{"compound": "aluminum tetraoxycarbide", "space_group": "Cmc21", "method": "PBEsol, at 300 K with vibrations", "volume at 300 K with vibrations by PBEsol [Å³ per atom]": 12.58, "measured": "volume 12.46 Å³/atom (diffraction)"}
{"compound": "Cl4 Cs1 Li2 Tl1", "space_group": "P-4m2", "method": "HSE06", "calculated least direct gap [eV]": 5.02}
{"compound": "strontium zinc oxysulfide", "space_group": "P63mc", "method": "r²SCAN", "density [g/cm³]": 4.35, "energy above competing phases [meV/atom]": -3, "cohesive energy [eV/atom]": 4.32}
{"compound": "V2ZnC", "space_group": "R-3m", "method": "PBEsol", "resistivity at 300 K of a square wire 8 nm wide [μΩ cm]": 48.9}
{"compound": "Nb1 S1 Ta1", "space_group": "P4/nmm", "system": "wavelength: 633, thickness: 10", "method": "r²SCAN", "least plasma energy over polarisations [eV]": 2.13, "reflectance at 633 nm [%]": 58, "plasmonic quality −ε1/ε2 at 633 nm": 0.15, "lightness L*": 78, "redness a*": 1, "yellowness b*": 6}
{"compound": "ilmenite-type manganese metastannate", "space_group": "R-3", "method": "r²SCAN+U", "mean electron effective mass [m_e]": 0.30}
{"compound": "D022 TaAl3", "space_group": "I4/mmm", "method": "r²SCAN", "share of sunlight that a flat surface absorbs [%]": 48, "plasmonic quality −ε1/ε2 at 633 nm": 0.00, "reflectance at 633 nm [%]": 54, "share of daylight that a film 10 nm thick passes [%]": 15}
{"compound": "Al1 Sr1 Zn4", "space_group": "Cmmm", "method": "r²SCAN", "net magnetic moment [μB/atom]": 0.0}